Calculated properties

Q: What does GW (G0W0 from r2SCAN) give for LaTiTaO6 (P-31c)?
A: The calculated minimum direct energy gap is 5.632 eV.

Task: estimate the GW (G0W0 from HSE06) result for diantimony trioxide (P2_1/c) (biaxial ε_∥ = -3.6%, (010) plane).
Answer: calculated minimum direct energy gap 3.919 eV
In experiments on unstrained Sb2O3 (Pccn), the band gap is 3.32 eV (powder, UV-Vis diffuse reflectance).

Q: What does mTASK give for Cs2AlCl5 (P4/mmm)?
A: The calculated minimum direct energy gap is 6.856 eV.

Q: What does PBEsol0 give for zinc(II) selenide (P3m1)?
A: The calculated minimum direct energy gap is 2.974 eV.
Measurements on ZnSe (F-43m) find a band gap of 2.7 eV (bulk).

Q: What does TASK give for MoBr6 (P-31m) (at a pressure of 1.5 GPa)?
A: The calculated minimum direct energy gap is 0.417 eV.

Task: estimate the HSE06 hybrid DFT result for Cs2AgCl7 (I4/mmm) (+1.6% strain applied along the [001] axis).
Answer: calculated minimum direct energy gap 1.847 eV

Q: What does r2SCAN+D3(BJ) give for dicalcium silicide (Fm-3m) (+3% strain applied along the [001] axis)?
A: The calculated minimum direct energy gap is 0.690 eV.
When unstrained Ca2Si (Pnma) is measured, the band gap is 0.9 eV (298 K).

Q: What does GW (G0W0 from PBEsol) give for AgHS (Aem2) (-1.5% biaxial strain in the (100) plane)?
A: The calculated minimum direct energy gap is 3.625 eV.

Q: What does DFT (PBEsol) give for yttrium orthoniobate (I4_1/amd)?
A: The calculated minimum direct energy gap is 4.070 eV.
Experimentally, YNbO4 (C2/c) has an optical gap of 4.3 eV (luminescence excitation spectrum).

Task: estimate the HSE06 hybrid DFT result for AuPN2 (I-42d).
Answer: calculated minimum direct energy gap 2.409 eV

Q: What does HSE06 hybrid DFT give for Ga4Sn2TeS (I-4)?
A: The calculated minimum direct energy gap is 0.539 eV.

Q: What does evGW0@r2SCAN give for Zn2HgSTe2 (Imm2) (fixed Cd2HgSTe2 cell)?
A: The calculated minimum direct energy gap is 0.820 eV.

Q: What does HSE06 hybrid DFT give for langasite-type Ca3Ga3Si2TaO14?
A: The calculated minimum direct energy gap is 5.985 eV.

Task: estimate the DFT-LDA result for K3H2F (Immm) (at a pressure of 4.5 GPa).
Answer: calculated minimum direct energy gap 3.737 eV

Task: estimate the B1WC result for Cu2InGaSe2S2 (Fmm2) (-0.75% strain applied along the [010] axis).
Answer: calculated minimum direct energy gap 1.030 eV
When Cu2InGaSe2S2 (alloy, I-42d) is measured, the band gap is 1.56 eV (nanostructure, 295 K, optical absorption).

Q: What does vdW-DF3-opt2 give for CsGaTe2 (C2/c)?
A: The calculated minimum direct energy gap is 1.397 eV.